{"formula": "Rb₂KAg₃Sb₂", "sg": "R3̄m", "case": "under biaxial strain of +2% in the (101̄0) plane, other dimensions fixed", "xc": "GW (G0W0@r2SCAN)", "computed smallest direct gap [eV]": 2.039}
{"formula": "SnGe₂SeTe₂", "sg": "Cm", "case": "ε_[010] = +1.5%, uniaxial", "xc": "PBEsol", "computed smallest direct gap [eV]": 0.205}
{"formula": "delafossite CuAlO₂", "sg": "R3̄m", "case": "ε_[0001] = -1%, uniaxial", "xc": "r2SCAN", "computed smallest direct gap [eV]": 2.901}
{"formula": "MgCN₂", "sg": "R3̄m", "case": "ε_[0001] = -2%, uniaxial", "xc": "HSE06", "computed smallest direct gap [eV]": 5.769, "hole mass (harmonic mean over directions) [m_e]": 1.105, "energy relative to the unstrained cell [meV/atom]": 4.898, "uniaxial stress, positive in tension [GPa]": -7.098}
{"formula": "CuGaTi₂S₆", "sg": "R3", "xc": "PBEsol", "computed smallest direct gap [eV]": 0.390}
{"formula": "Mg₂Ge₅ZnO₈", "sg": "P4mm", "xc": "HSE06", "computed smallest direct gap [eV]": 1.932, "median energy of the optical transitions [eV]": 6.842}
{"formula": "arsenopyrite-type IrN₂", "case": "ε_[010] = -0.5%, uniaxial", "xc": "HSE06", "computed smallest direct gap [eV]": 1.757, "hole mass (harmonic mean over directions) [m_e]": 0.385, "energy relative to the unstrained cell [meV/atom]": 0.693, "uniaxial stress, positive in tension [GPa]": -4.611}
{"formula": "Cd₆S₂Se₃Te", "sg": "Cm", "case": "biaxially strained by -1.6% in the (001) plane", "xc": "HSE06", "computed smallest direct gap [eV]": 1.196, "energy relative to the unstrained cell [meV/atom]": 2.959, "mean in-plane stress, positive in tension [GPa]": -1.040}
{"formula": "Ba₂MgN₆Si₆O₆", "sg": "R3̄", "xc": "r2SCAN", "computed smallest direct gap [eV]": 5.019}
{"formula": "C₂N₂S", "sg": "Cmce", "case": "same cell size and shape as C₂N₂Se", "xc": "HSE06+D3", "computed smallest direct gap [eV]": 5.282, "hole mass (harmonic mean over directions) [m_e]": 2.334}
{"formula": "CSe2", "sg": "P42/mnm", "case": "at 1 GPa", "xc": "HSE06+D3", "computed smallest direct gap [eV]": 2.809}
{"formula": "Cs₂CdSi", "sg": "Cmcm", "xc": "HSE06", "computed smallest direct gap [eV]": 0.514, "hole mass (harmonic mean over directions) [m_e]": 0.563}
{"formula": "GaCuSO", "sg": "R3m", "xc": "EV93", "computed smallest direct gap [eV]": 0.530}
{"formula": "Sr₃V₂O₈", "sg": "C2", "case": "under biaxial strain of +1.6% in the (001) plane, other dimensions fixed", "xc": "PBEsol", "computed smallest direct gap [eV]": 3.737, "expt.": "unstrained Sr3V2O8 (rhombohedral, R-3m): optical gap = 3.85 eV (fundamental absorption boundary, optical absorption)"}
{"formula": "NaSnAs", "sg": "P6₃mc", "xc": "TASK", "computed smallest direct gap [eV]": 1.600, "expt.": "smallest direct gap = 0.76 eV (powder, diffuse reflectance)"}
{"formula": "Be2Cd3S4Te", "sg": "R3m", "xc": "HSE06", "computed smallest direct gap [eV]": 1.797, "hole mass (harmonic mean over directions) [m_e]": 0.402}
{"formula": "Ga₈P₂As₄BiSb", "sg": "I4̄2m", "xc": "HSE06", "computed smallest direct gap [eV]": 0.782}
{"formula": "Ca₂SSe", "sg": "I4̄2d", "xc": "PBEsol", "computed smallest direct gap [eV]": 3.196}
{"formula": "epsilon-InSe", "case": "+3.6% [112̄0] uniaxial strain, lateral dimensions fixed", "xc": "HSE06+D3", "computed smallest direct gap [eV]": 0.925, "energy relative to the unstrained cell [meV/atom]": 7.715, "uniaxial stress, positive in tension [GPa]": 2.224, "expt.": "unstrained InSe (P-6m2): band gap = 1.31 eV (4 K, near-band-edge photoluminescence peak)"}
{"formula": "C₂₀H₁₄N₂S₆", "sg": "P2₁/c", "case": "P = 3 GPa", "xc": "DD-RSH-CAM", "computed smallest direct gap [eV]": 1.919}
{"formula": "MgZn₅S₄Se₂", "sg": "P3m1", "xc": "evGW0@PBEsol", "computed smallest direct gap [eV]": 2.880}
{"formula": "K₃NaCl₈F₄", "sg": "I4/mmm", "xc": "vdW-DF2", "computed smallest direct gap [eV]": 2.401}
{"formula": "PbAs₂O₆", "sg": "P3̄1m", "xc": "HSE06", "computed smallest direct gap [eV]": 4.296, "hole mass (harmonic mean over directions) [m_e]": 0.571}
{"formula": "BaSrAgSb", "sg": "F-43m", "case": "on the lattice of BaSrAgBi", "xc": "HSE06", "remark": "doubtful", "computed smallest direct gap [eV]": 0.928}